Computed values

## Ba-Pt-In-Sn compound BaPtInSn2 (Imm2), +1.6% biaxial strain in the (001) plane
PET-OMAD-S (machine-learned potential) results
volume: 26.7 Å³/atom

## Ba-Mg-Al compound BaMgAl3 (I-4m2), -1% uniaxial strain along [100]
r2SCAN results
volume: 25.1 Å³/atom

## Cu2In2SSe3 (C2)
PET-MAD-S 1.6 (machine-learned potential) results
volume: 23.7 Å³/atom

## TiGeO4 (Cmmm), -0.75% uniaxial strain along [001]
rMS-RPBEl results
volume: 10.2 Å³/atom

## Ba-Sr-Ag-Ga compound BaSrAg2Ga2 (P-3m1)
PBEsol results
volume: 26.3 Å³/atom

## Sr-La-Ga compound SrLa2Ga3 (P4/mmm)
r2SCAN results
volume: 27.7 Å³/atom

## B2 FeV, -2% biaxial strain in the (001) plane
PBEsol results
volume: 11.3 Å³/atom
experimental value: unstrained FeV (Pm-3m): volume = 12.32 Å³/atom (diffraction)

## Sn2PbSi5 (P-42m), -2.25% uniaxial strain along [001]
PBEsol results
volume: 25.3 Å³/atom

## BaSrCrTaO6 (F-43m), at 6 GPa
MACE-MPA-0 (machine-learned potential) results
remark: not the ground state
volume: 12.8 Å³/atom

## SrCa3Te4 (Cmmm)
PET-MAD-S 1.6 (machine-learned potential) results
volume: 33.8 Å³/atom

## 3R-AgInO2, +2.4% uniaxial strain along [1-100]
PBEsol results
volume: 14.8 Å³/atom
experimental value: unstrained AgInO2 (R-3m): volume = 14.63 Å³/atom (diffraction)

## phi-AgIn2 (I4/mcm), -1.5% biaxial strain in the (110) plane
r2SCAN results
volume: 22.3 Å³/atom
experimental value: unstrained AgIn2 (I4/mcm): volume = 22.17 Å³/atom (diffraction)